Simulation summary

## β-calcium chromite
hybrid HSE06, at 300 K with vibrations results
quasi-harmonic atomic volume at 300 K (HSE06): 10.30 Å³/atom
lab value: volume 10.23 Å³/atom (diffraction)

## V3Fe [Pm-3n], (321) surface, non-spin-polarized
DFT-PBEsol results
electron work function: 4.04 eV